{"formula": "MnC2N2S2", "sg": "No. 2", "experiment": "MnC2N2S2 (C2/m): ordered moment 4.02 μB (for Mn, at 1.5 K, by neutron diffraction, on a powder)", "xc": "r2SCAN+rVV10", "largest spin moment on one atom [μB]": 4.150}
{"formula": "copper molybdate-III", "case": "-1.5% biaxial strain in the (010) plane", "xc": "HSE12", "remark": "not the ground state", "largest spin moment on one atom [μB]": 0.800, "energy relative to the unstrained cell [meV/atom]": 3.162, "mean in-plane stress, positive in tension [GPa]": -3.009}
{"formula": "ordered Ti0.5Hf0.5Zn2", "sg": "No. 216", "xc": "DFT-r2SCAN", "remark": "doubtful", "largest spin moment on one atom [μB]": 1.532}
{"formula": "K2V2Br5Cl", "sg": "No. 38", "case": "on the lattice of Rb2V2Br5Cl", "xc": "vdW-DF2", "largest spin moment on one atom [μB]": 2.628}
{"formula": "CsLi2CeCl6", "sg": "No. 148", "xc": "MGGAC", "largest spin moment on one atom [μB]": 1.045}
{"formula": "K2VI3F", "sg": "No. 71", "xc": "LDA+U", "largest spin moment on one atom [μB]": 2.687}
{"formula": "CuCd2As2O8", "sg": "No. 2", "xc": "r2SCAN+rVV10", "largest spin moment on one atom [μB]": 0.695}
{"formula": "TiWSi2O8", "sg": "No. 44", "xc": "HISS", "largest spin moment on one atom [μB]": 0.739}
{"formula": "Ni2SnO4", "sg": "No. 227", "case": "on the lattice of Ni2GeO4", "xc": "mBEEF", "largest spin moment on one atom [μB]": 1.636}
{"formula": "Fr2MoOBr5", "sg": "No. 107", "xc": "TPSS", "largest spin moment on one atom [μB]": 0.833}
{"formula": "CaMnCr4Se8", "sg": "No. 216", "case": "+1% uniaxial strain along [111]", "xc": "HISS", "largest spin moment on one atom [μB]": 4.613, "energy relative to the unstrained cell [meV/atom]": 0.556, "uniaxial stress, positive in tension [GPa]": 0.782}
{"formula": "MoF2Cl2", "sg": "P2/c", "case": "at 4.5 GPa", "xc": "r2SCAN+rVV10", "remark": "doubtful: two programs disagree under rVV10", "largest spin moment on one atom [μB]": 1.172}